[GGA-PBEsol] orthorhombic ZrSrO3 (space group Pnma), [010] axis strained uniaxially by -0.75%: electron effective mass = 0.67 mₑ
[GGA-PBEsol] GaAl5N6 (space group P31m) (remark: doubtful: it includes the strain energy of another functional's geometry): formation energy from the elements = -1.29 eV atom⁻¹
[r²SCAN] Mg2GeO4 (space group P-3m1), +1% (0001) biaxial strain: electron effective mass = 0.39 mₑ
[revPBE] chalcopyrite GaCuSe2 (space group I-42d): computed smallest valence-to-conduction band gap at the same k-point = 0.268 eV [measured: band gap 1.7 eV (experimental value quoted from Samanta)]
[GGA-PBE] Cd2AgMg (space group Fm-3m): density of electronic states g(E) within roughly 0.2 eV on either side of the Fermi level = 0.271 states/eV per atom, average Fermi velocity = 13.03 10⁵ m/s, elastic stiffness c11 = 49.97 GPa, elastic stiffness c12 = 59.90 GPa, elastic stiffness c44 = 39.42 GPa, free-carrier plasma energy averaged over all directions = 7.976 eV
[r²SCAN] Cu2YBaO5 (space group P4/mmm), -2.25% (001) biaxial strain: (001) out-of-plane strain = 2.284 %
[r²SCAN] Al3Se2S, two-dimensional crystal: computed smallest valence-to-conduction band gap at the same k-point = 2.316 eV
[PBE0@PBE] ordered Si0.375Ge0.625 (space group P-43m), -0.5% (001) biaxial strain: computed smallest valence-to-conduction band gap at the same k-point = 1.630 eV
[GGA-PBE] PtNa3O2 (space group P42/mnm): formation energy from the elements = -0.97 eV atom⁻¹
[LDA] SnPbSe2 (space group Pmn21) (remark: doubtful: it includes the strain energy of another functional's geometry): formation energy from the elements = -0.43 eV atom⁻¹
[PET-MAD-S 1.6+D3(BJ) (machine-learned potential)] ordered Ga0.75Al0.25N (space group P-43m), +0.8% (001) biaxial strain: E_strain = 1.235 meV atom⁻¹, ⟨σ∥⟩ (tension positive) = 2.186 GPa
[GGA-PBEsol] ZrHf2GeO8 (space group Pm): formation energy from the elements = -3.06 eV atom⁻¹
[PW91] AgAlSb4O12 (space group P2/m), +6.75% shear strain between [100] and [010]: density of electronic states g(E) within roughly 0.4 eV on either side of the Fermi level = 0.066 states/eV per atom
[SCAN] Na2BiSbO6 (space group R3), +1% biaxial strain in the (0001) plane, other dimensions held (remark: doubtful): harmonic mean of the directional hole effective masses = 5.676 mₑ
[HSE06@PBE] GeSn2N4 (space group I-42d), at 8 GPa: computed band-gap energy = 1.98 eV
[LDA] In3Te4 (space group R-3m), +2.4% biaxial strain in the (0001) plane: density of electronic states g(E) within roughly 0.2 eV on either side of the Fermi level = 0.288 states/eV per atom, E_strain = 8.325 meV atom⁻¹, ⟨σ∥⟩ (tension positive) = 1.702 GPa
[rSCAN] Pb2Si2CGe3 (space group Amm2) (remark: doubtful: it includes the strain energy of another functional's geometry): formation energy from the elements = 0.34 eV atom⁻¹
[GGA-PBEsol] Sr2TiRuO6 (space group I4/m), +1.6% biaxial strain in the (001) plane (remark: doubtful: the run may have ended in a false, metastable or unconverged electronic or spin state): shortest Sr nearest-neighbour distance = 2.758 Å, longest Sr bond length in the first coordination shell = 2.795 Å
[LDA] Pb4S2SeTe (space group Pm) (remark: doubtful): harmonic mean of the directional hole effective masses = 0.314 mₑ
[LDA] SrSe (space group Fm-3m), [001], [110] shear strain component = +2.4% (remark: doubtful): electron effective mass = 0.36 mₑ
[GGA-PBEsol] HfGeO4 (space group Cmmm): harmonic mean of the directional hole effective masses = 1.650 mₑ
[GLLB-SC] GaIn3P3As (space group Ima2): computed band-gap energy = 0.85 eV
[GGA-PBEsol] Ga2BP3 (space group P3m1): cell volume per atom = 17.2 A^3/atom
[r²SCAN+D3(BJ)] TiNbS4 (space group P-3m1): formation energy from the elements = -1.41 eV atom⁻¹
[HSEsol] MoNbO5 (space group Amm2), pressure: 8 GPa: magnetization M = 0.10 μB/atom
[LDA] FeSe (space group P63mc): magnetization M = 0.64 μB/atom
[GGA-PBE] rock-salt CuO: cell volume per atom = 9.6 A^3/atom [measured: CuO (C2/c): volume 10.13 Å³/atom (diffraction)]
[GGA-PBE] GaCuSSe (space group Cc), -0.75% (001) biaxial strain: softest optical mode frequency at q = 0 (negative if unstable) = 70.68 cm^-1
[PBE+D3(BJ)] Ag2InGaS4 (space group I-4), -1.6% uniaxial strain along [001]: computed band-gap energy = 0.66 eV
[PBE+D3(BJ)] Al4TeSeS2 (space group P3m1): softest optical mode frequency at q = 0 (negative if unstable) = 25.35 cm^-1
[GGA-PBE] ordered Ga0.75Al0.25As (space group P-4m2), +2% (001) biaxial strain (remark: without LO-TO splitting): highest-frequency Γ mode without LO–TO splitting = 353 cm^-1
[PBE+D3] Al2MgN2 (space group R-3m): electron effective mass = 0.30 mₑ